First-principles data

* In3P2Sb (space group I-4m2): DFT (LDA) bulk modulus K 59 GPa
* ZnSnN2 (space group P3m1): DFT-PBE heat of formation 0.17 eV per atom
* IrPtGeSi (space group P21/m), -1.5% uniaxial strain along [010]: RPBE density of electronic states g(E) within roughly 0.2 eV on either side of the Fermi level 0.151 states/eV per atom
* Sr2TiSnO6 (space group P4/mmm): MACE-MPA-0 (machine-learned potential) mean atomic volume 13.0 A^3/atom
* HfTiPb2O6 (space group P4/mmm): DFT-PBE (remark: doubtful) mean atomic volume 13.5 A^3/atom
* PdCo (space group R-3m), (10-10) in-plane biaxial strain of -0.75%: MACE-MPA-0 (machine-learned potential) strain energy E_s 1.541 meV per atom, average in-plane stress (tensile positive) -2.476 GPa
* TaN (space group P63/mmc): DFT (LDA) mean atomic volume 10.3 A^3/atom [experiment: volume 9.89 Å³/atom (diffraction)]
* Sb4S3Te3 (space group P2/m): MACE-MPA-0+D3(BJ) (machine-learned potential) heat of formation -0.22 eV per atom